DFT results

CoAl4 (#68), at the lattice parameters of PdAl4 by DFT (r2SCAN) -> average DOS within approximately ±0.2 eV of the Fermi level 0.612 states/eV per atom
SrIn2SbP (P63mc), +1% uniaxial strain along [0001] by DFT-PBE -> strain energy Es 0.598 meV/atom, uniaxial tensile stress (negative in compression) 0.629 GPa
Hf2ZrGeO8 (Pmm2) by vdW-DF2 -> theoretical smallest valence-to-conduction band gap at the same k-point 0.989 eV
YNbO4 (#31) by DFT-PBEsol (remark: doubtful) -> conduction-band effective mass 3.85 m₀
K2CuSbI6 (#225) by HSE03 -> theoretical Eg 0.45 eV
Pb3Ti2SnO9 (#6), +0.75% (001) biaxial strain by LAK -> hole effective mass mh* harmonically averaged over directions 0.687 m₀, strain energy Es 0.865 meV/atom, average in-plane stress (tensile positive) 1.616 GPa
CaF2-type NiSi2, under uniaxial strain of +2% in the [111] direction, other dimensions fixed by DFT (LDA) -> average DOS within approximately ±0.2 eV of the Fermi level 0.293 states/eV per atom, mean magnitude of the group velocity on the Fermi surface 6.715 10⁵ m/s, strain energy Es 4.623 meV/atom, uniaxial tensile stress (negative in compression) 5.450 GPa
PdPt2NiSi4 (#6), [001], [100] shear strain component = +3% by optB88-vdW -> average DOS within approximately ±0.2 eV of the Fermi level 0.282 states/eV per atom
Ba2Si (#225), +1.5% (001) biaxial strain by DFT-PBEsol -> mean atomic volume 41.0 Å3/atom
MnCoGeO4 (#12) by PBE+U -> cell parameter a 10.54 Å, b lattice parameter 12.21 Å, cell parameter along the c axis 5.960 Å, β angle of the conventional unit cell 124.4 deg
MgZnSe2 (P3m1), +0.8% biaxial strain in the (0001) plane by PET-MAD-S 1.6 (machine-learned potential) (remark: without LO-TO splitting) -> ω_max(Γ) 290 cm-1
Nb4SeTe7 (#6) by PBE+D3(BJ) -> ⟨dNN⟩ (Nb site, 8-fold coordination) 2.854 Å
Al4As3Sb (#25), -2.4% (100) biaxial strain by PBEsol0 -> theoretical Eg 2.17 eV
Hf5CuSn3 (#193), at 4 GPa by DFT-PBEsol -> cell parameter a 8.406 Å, cell parameter along the c axis 5.690 Å, D_calc 12.51 g/cc, mean nearest-neighbour (NN) spacing 2.760 Å, min. Hf–1NN distance 2.631 Å, longest Hf bond length in the first coordination shell 3.028 Å; vs experiment: Hf5CuSn3 (P63/mcm) at ambient pressure: a = 8.51 Å (X-ray powder diffraction)
BiPb2TaO6 (#25) by DFT (r2SCAN) -> theoretical Eg 1.77 eV
ZrNiSi2 (#123) by DFT-PBE -> ΔEf -0.48 eV per atom